Calculated properties

- orthorhombic B2 F2 O3 Pb1 (No. 45): DFT (PBEsol) V/N 10.8 Å^3/atom
- rhombohedral Ag3 Cs3 P2 (No. 166): r2SCAN+rVV10 incompressibility 26 GPa
- monoclinic K1 Ni4 O8 (No. 10): r2SCAN+U V/N 13.6 Å^3/atom
- hexagonal B2 Cd1 O6 Ti1 (No. 176): r2SCAN meta-GGA energy relative to competing phases 27 meV per atom
- monoclinic Co1 F3 (No. 15): r2SCAN+U V/N 12.0 Å^3/atom; vs experiment: Co1 F3 (R-3c): volume = 12.09 Å³/atom (diffraction)
- Ti8Ir3B6 (Cmmm): r2SCAN meta-GGA net magnetic moment μ 0.00 μB per atom
- orthorhombic B2 Os1 W2 (No. 71): r2SCAN meta-GGA V/N 11.3 Å^3/atom
- orthorhombic Bi2 Na3 Pb2 Tm1 (No. 69): DFT (PBE) D_calc 7.82 g/cm^3, energy relative to competing phases 87 meV per atom, N(E_F) 0.40 per eV per atom